DFT results

Within DFT (LDA), Ni (Fm-3m) is found to have a second-order elastic constant C12 of 214.2 GPa, a second-order elastic constant C44 of 157.9 GPa, a maximum local spin moment of 0.618 μB, a Voigt-Reuss-Hill Poisson ratio ν_VRH of 0.310, an isotropic aggregate VP of 6.486 km s⁻¹ and an isotropic aggregate VS of 3.401 km s⁻¹. In the lab, it shows a C12 of 147.3 GPa (cubic, single crystal, 298 K), a C44 of 125 GPa (single crystal, 300 K), an ordered moment of 0.6 μB (for Ni, reduced to saturation at 0 K), a Poisson's ratio of 0.31 (fcc, 298 K), a longitudinal speed of sound of 5.63 km/s (293 K, isotropic solid) and a transverse speed of sound of 3 km/s (isotropic).
fcc cobalt was studied in DFT (PBEsol), where its second-order elastic constant C12 equals 184.6 GPa, its second-order elastic constant C44 equals 157.6 GPa and its maximum local spin moment equals 1.631 μB. Experiment gives Co (Fm-3m) a C12 of 160 GPa (298 K) and a C44 of 92 GPa (298 K). Experiment gives Co (cubic close-packed (fcc), nanocrystalline, Fm-3m) an ordered moment of 1.8 μB (film, 21.6 nm, for Co, 300 K, SQUID magnetometry).
γ-iron was studied in DFT (PBE) (remark: not the ground state), where its second-order elastic constant C12 equals 148.7 GPa, its second-order elastic constant C44 equals 184.3 GPa and its maximum local spin moment equals 1.003 μB. In the lab, it shows a C12 of 122 GPa (fcc, 1428 K), a C44 of 77 GPa (fcc, 1428 K) and an ordered moment of 0.7 μB (fcc, for Fe, metastable fcc phase).